Computed values

Compound & Symmetry & Case & Theory & Remark & Calculated energy gap [eV] & measured \\
\hline
tetragonal Ru₂Si₃ & - & - & hybrid DFT (HSE06) & - & 0.88 & band gap = 0.44 eV (tetragonal, high-temperature phase, above 1200 K, high-temperature resistivity) \\
α-PbCsI₃ & - & - & GW (G₀W₀@LDA) & - & 1.99 & - \\
HgCd₂S₂Se & P3m1, trigonal & - & DFT (PBEsol) & - & 0.00 & - \\
PbGePAs & R3m, rhombohedral & pressure: 4 GPa & PBE0 & - & 0.87 & - \\
ordered ZnS₀.₄Se₀.₂Te₀.₄ & I4̄m2, tetragonal & - & r2SCAN+D4 & - & 1.40 & - \\
VLiP₃O₁₀H & C2, monoclinic & - & HSEsol & doubtful: the step to a band edge, which was taken from another method's bands, may not hold here & 3.00 & - \\
ordered Ge₀.₅Si₀.₅O₂ & C2, monoclinic & (001)-plane biaxial strain: +2.4% & PBE0@PBE & - & 7.02 & - \\
GeSn5N8 & I-4 & - & HSE06@PBE & - & 0.81 & - \\
Pb2HfNbO6 & Fm-3m & - & optB88-vdW & - & 0.00 & - \\
Cd₄KAs₃ & R3̄m, rhombohedral & - & r2SCAN+D3(BJ)-ATM & - & 0.00 & - \\
InGaBN₃ & P3m1, trigonal & - & B3LYP & - & 2.25 & - \\
Sc₂O₃ & R3̄c, rhombohedral & pressure: 4 GPa & DFT (PBE) & - & 4.24 & Sc2O3 (Ia-3) at ambient pressure: band gap = 6.3 eV \\
1T-TiSe₂ & - & pressure: 1.5 GPa & PBE+D3(BJ) & - & 0.00 & TiSe2 (1T, normal state (1x1x1), P-3m1) at ambient pressure: band gap = 0.08 eV (300 K, ARPES) \\
Sn₂CuSbF₈ & P4mm, tetragonal & - & DFT (LDA) & - & 1.43 & - \\
Au₃KS₂ & C2/m, monoclinic & - & HSE06@PBE & - & 2.01 & - \\
Bi₂Te₃ & R3̄m, rhombohedral & - & HSE06@PBE & - & 0.54 & band gap = 0.15 eV (0 K) \\
InS & - & 2D slab, lattice parameters set to InSe values & HSEsol & - & 2.10 & - \\
ordered Mg₀.₂₅Cd₀.₂₅Zn₀.₅O & Pmm2, orthorhombic & - & DFT (PBE) & - & 0.67 & - \\
SbO2F & P4/mmm & - & DFT (PBEsol) & - & 0.00 & - \\
SrKCO₃F & P6̄m2, hexagonal & uniaxial [0001] strain of +4.5% & HSE06@PBE & - & 5.84 & unstrained SrKCO3F (P-6m2): optical gap = 6.36 eV (single crystal, UV transmission cut-off wavelength) \\
TiSi₂O₆ & C222, orthorhombic & (100)-plane biaxial strain: +1.2% & DFT (LDA) & - & 4.13 & - \\
TaHf₂Se₆ & P3̄m1, trigonal & - & MS2 & - & 0.00 & - \\
fcc Cu & - & (001)-plane biaxial strain: +2% & DFT (r2SCAN) & - & 0.00 & unstrained Cu (Fm-3m): band gap = 0 eV (a metal, no gap) \\
Al₂AsBi & R3m, rhombohedral & lattice parameters set to Al₂AsSb values & mBJ & - & 0.39 & - \\